{"formula": "hexagonal Ti2CP", "sg": "No. 194", "xc": "MACE-MPA-0 (machine-learned potential)", "formation energy [eV/atom]": -1.0}
{"formula": "trigonal magnesium antimonate", "sg": "No. 162", "xc": "SevenNet-0 (machine-learned potential)", "formation energy [eV/atom]": -1.8, "experiment": "MgSb2O6 (P42/mnm): formation enthalpy = -1733 kJ/mol (at 298 K, from the Gibbs energy and entropy)"}
{"formula": "rhombohedral InGa3BBi5", "sg": "No. 160", "xc": "r2SCAN+SOC", "formation energy [eV/atom]": 0.2}
{"formula": "rhombohedral Sr3W2O9", "sg": "No. 166", "xc": "PBEsol+D3(BJ)", "formation energy [eV/atom]": -2.8}
{"formula": "infinite-layer SrCuO2", "xc": "DFT-HSE06", "remark": "doubtful: it includes the strain energy of another functional's geometry", "formation energy [eV/atom]": -1.7}
{"formula": "Sc3CoRuNi", "sg": "I4/mmm", "xc": "DFT (LDA)", "remark": "doubtful: it includes the strain energy of another functional's geometry", "formation energy [eV/atom]": -0.5}
{"formula": "CaTlAlS4", "sg": "Cmcm", "xc": "PET-MAD-S 1.6 (machine-learned potential)", "formation energy [eV/atom]": -1.2}
{"formula": "Ga2AlSb3", "sg": "Cm", "xc": "r2SCAN+SOC", "remark": "doubtful: it includes the strain energy of another functional's geometry", "formation energy [eV/atom]": -0.2}
{"formula": "rhombohedral Zr2N", "sg": "No. 166", "xc": "PET-OMat-S (machine-learned potential)", "formation energy [eV/atom]": -1.2}
{"formula": "rhombohedral W2Co3Cu", "sg": "No. 166", "xc": "DFT-HSE06", "remark": "doubtful: the cells may be in different spin or electronic states, so their differences needn't come from the stated change", "formation energy [eV/atom]": 0.1}
{"formula": "cubic ScCo2Pb", "sg": "No. 225", "xc": "DFT-PBEsol", "formation energy [eV/atom]": -0.1}
{"formula": "CuAuBi3", "sg": "P21/m", "xc": "PET-OMat-S (machine-learned potential)", "formation energy [eV/atom]": 0.1}
{"formula": "orthorhombic Cu2Ag", "sg": "No. 63", "xc": "DFT-PBEsol", "formation energy [eV/atom]": 0.1}
{"formula": "rhombohedral K3Au3P2", "sg": "No. 166", "xc": "PBEsol+D3(BJ)", "formation energy [eV/atom]": -0.4}
{"formula": "hexagonal Ru4SnN2O", "sg": "No. 187", "xc": "DFT-PBEsol", "formation energy [eV/atom]": 0.3}
{"formula": "orthorhombic indium(III) phosphate", "sg": "No. 65", "xc": "SevenNet-l3i5 (machine-learned potential)", "formation energy [eV/atom]": -1.5}
{"formula": "monoclinic Al4N2PSb", "sg": "No. 8", "xc": "DFT-HSE06", "formation energy [eV/atom]": -0.4}
{"formula": "tetragonal copper gallium selenide", "sg": "No. 84", "xc": "DFT-PBEsol", "formation energy [eV/atom]": -0.3, "experiment": "CuGaSe2 (I-42d): formation enthalpy = -316.6 kJ/mol, or -0.8203 eV/atom"}
{"formula": "ZrMoNbN3", "sg": "P3m1", "xc": "revTPSS", "remark": "doubtful: it includes the strain energy of another functional's geometry", "formation energy [eV/atom]": -1.0}
{"formula": "cubic HfAuCoZn", "sg": "No. 216", "xc": "DFT-PBEsol", "remark": "not the ground state", "formation energy [eV/atom]": -0.3}
{"formula": "trigonal Bi4Sb2S3", "sg": "No. 164", "xc": "TM", "remark": "doubtful: it includes the strain energy of another functional's geometry", "formation energy [eV/atom]": -0.2}
{"formula": "monoclinic RbKAgAs", "sg": "No. 11", "xc": "optB86b-vdW", "formation energy [eV/atom]": -0.4}
{"formula": "rhombohedral Sr2ScTaO6", "sg": "No. 148", "xc": "DFT-HSE06", "formation energy [eV/atom]": -3.3}
{"formula": "Ge3C", "sg": "R3m", "xc": "SCAN", "remark": "doubtful: it includes the strain energy of another functional's geometry", "formation energy [eV/atom]": 0.6}
{"formula": "RhPtAl2", "sg": "I4/mmm", "xc": "RPA@r2SCAN", "formation energy [eV/atom]": -1.0}
{"formula": "In4P3Sb", "sg": "Pmm2", "xc": "DFT-r2SCAN", "formation energy [eV/atom]": -0.3}
{"formula": "tetragonal CdZnGa6", "sg": "No. 123", "xc": "PET-OMat-S (machine-learned potential)", "formation energy [eV/atom]": 0.0}
{"formula": "orthorhombic Hg2Mg2STe2Se", "sg": "No. 38", "xc": "MS0", "formation energy [eV/atom]": -0.7}
{"formula": "trigonal Rb2KAlF6", "sg": "No. 164", "xc": "SevenNet-l3i5 (machine-learned potential)", "formation energy [eV/atom]": -3.2}
{"formula": "cubic Ba2ScAsS6", "sg": "No. 225", "xc": "vdW-DF2", "formation energy [eV/atom]": -1.6}
{"formula": "CaCdLaAg", "sg": "P4mm", "xc": "r2SCAN+SOC", "formation energy [eV/atom]": -0.3}
{"formula": "monoclinic Ba3SrAg4Te6", "sg": "No. 8", "xc": "AM05", "remark": "doubtful: it includes the strain energy of another functional's geometry", "formation energy [eV/atom]": -1.0}